First-principles data

According to r2SCAN, alpha-GeTe (R3m) has a computed min. direct gap of 0.820 eV.
At the PBEsol level, NiCuSrAs2 (I-4m2) (uniaxial [100] strain of +3%) shows a cell volume per atom of 17.8 Å3/atom.
According to r2SCAN, InAlScYN4 (Cm) (uniaxial [001] strain of +1.2%) has a cell volume per atom of 12.2 Å3/atom.
According to rev-vdW-DF2, a sheet of Pb2SeTe has a CBM depth below vacuum of 3.71 eV.
According to PBE+U, CoLa3O6 (Cmc2_1) has a cell parameter a of 9.461 Å, a b of 11.87 Å and a cell length c of 5.698 Å.
At the r2SCAN level, a two-dimensional crystal of HfSTe (biaxial in-plane strain ε = +1%) shows an average in-plane stress σ2D (+ tensile, − compressive) of 0.808 N/m.
According to PBEsol, InCd2AlO5 (P6_3/mmc) (remark: doubtful: the gap is so narrow that the bands may be inverted) has an electron effective mass of 0.10 m₀.
Measurements on BaTiO3 (Pm-3m) find a volume of 12.86 Å³/atom (diffraction). At the PBEsol+U level, cubic BaTiO3 (Pm-3m) shows a cell volume per atom of 13.0 Å3/atom.
At the r2SCAN level, CaPbCrNbO6 (F-43m) (remark: doubtful) shows a mh* (harmonic average over directions) of 2.539 m₀.
At the PET-MAD-S 1.6 (machine-learned potential) level, V4Ag5 (I4/mmm) (remark: without LO-TO splitting) shows a highest optical phonon frequency at Γ of 330 cm-1.
At the LAK level, rutile-type RuO2 shows a near-Fermi-level density of states (DOS, window half-width ≈ 0.2 eV) of 0.444 states/eV per atom.
At the PBEsol level, ordered Hf0.5Ti0.5O2 (R-3m) (20 GPa) shows a volumetric change of -6.294 %.
At the PBEsol level, AuCuH2O2 (Pm) (lattice parameters set to NaAuH2O2 values) shows a near-Fermi-level density of states (DOS, window half-width ≈ 0.2 eV) of 0.211 states/eV per atom.
According to rev-vdW-DF2, VWS4 (P-6m2) has a formation energy from the elements of -1.01 eV atom⁻¹.
According to r2SCAN, AlCo2Mo (Fm-3m) (uniaxial [001] strain of +1.5%) has a total magnetic moment per atom of 0.74 μB/atom.
At the r2SCAN level, TaV2N3 (I4/mmm) shows a cell volume per atom of 9.5 Å3/atom.
At the PET-OMAD-S (machine-learned potential) level, CuAgCl2 (R3m) (1.5 GPa) (remark: without LO-TO splitting) shows a highest optical phonon frequency at Γ of 289 cm-1.
At the LDA level, Na2BaS2 (P-3m1) shows a bulk modulus B0 of 42 GPa.
At the PET-OMat-S (machine-learned potential) level, In2CuCo (P-6m2) (12 GPa) shows a cell volume per atom of 15.4 Å3/atom.
Experimentally, ZrO2 (phase not stated) has a band gap of 5.8 eV. At the PBEsol0 level, polar orthorhombic ZrO2 shows a computed bandgap energy of 6.20 eV.
At the PBEsol level, ordered Sn0.5Ge0.5 (F-43m) shows a G_VRH of 30.75 GPa, a polycrystalline Young's modulus (Hill) of 77.16 GPa, a stiffness matrix element C11 of 81.75 GPa, a stiffness matrix element C12 of 37.66 GPa and a stiffness matrix element C44 of 38.45 GPa.
According to r2SCAN+rVV10, SnZnO2 (P4mm) (2 GPa) (remark: without LO-TO splitting) has a highest optical phonon frequency at Γ of 562 cm-1.
At the GW (G₀W₀@PBE) level, cubic PbCsBr3 (Pm-3m) (uniaxial [110] strain of -3%) shows a computed min. direct gap of 2.251 eV.
At the mBJ level, GeSi2 (P3m1) (biaxial ε∥ = -0.8%, (11-20) plane) shows a computed bandgap energy of 1.07 eV.
According to PET-OMAD-S (machine-learned potential), ZrSiC2 (P3m1) has a stiffness matrix element C11 of 280.8 GPa, a stiffness matrix element C12 of 93.74 GPa, a stiffness matrix element C13 of 90.50 GPa, a stiffness matrix element C33 of 352.5 GPa and a stiffness matrix element C44 of -62.35 GPa.
According to MACE-MPA-0 (machine-learned potential), CaSrO4 (I422) has a cell volume per atom of 13.1 Å3/atom.
At the revPBE+D3(BJ) level, ordered In0.4Ga0.4Al0.2N (C222_1) (uniaxial [010] strain of +1%) shows a computed bandgap energy of 0.69 eV.
According to PBE, Co2W (P-3m1) (lattice parameters set to WMo2 values) has a near-Fermi-level density of states (DOS, window half-width ≈ 0.2 eV) of 1.559 states/eV per atom, a degree of spin polarisation around EF of -60.56 % and a maximum local spin moment of 1.534 Bohr magnetons.
At the MACE-MPA-0 (machine-learned potential) level, ordered PdGe0.25Si0.75 (Pm) (uniaxial [100] strain of -1%) shows a cell volume per atom of 15.1 Å3/atom.
According to PBE+U, Mn4LaSrO7 (P2_1) has a cell parameter a of 6.407 Å, a b of 9.338 Å, a cell length c of 6.541 Å and a lattice parameter β (conventional cell) of 90.50 degrees.
At the PBEsol level, In3Ga2AlP6 (P3m1) (-1.2% biaxial strain in the (0001) plane) shows a strain along the (0001) plane normal of 0.675 %.
When unstrained Fe0.333Co0.333Ni0.333 (alloy, Fm-3m) is measured, the saturation moment per atom is 1.702 μB (5 K, SQUID magnetometry). At the PBEsol level, NiCoFe (I4mm) (under biaxial strain of +2% in the (100) plane, other dimensions fixed) shows a total magnetic moment per atom of 1.67 μB/atom.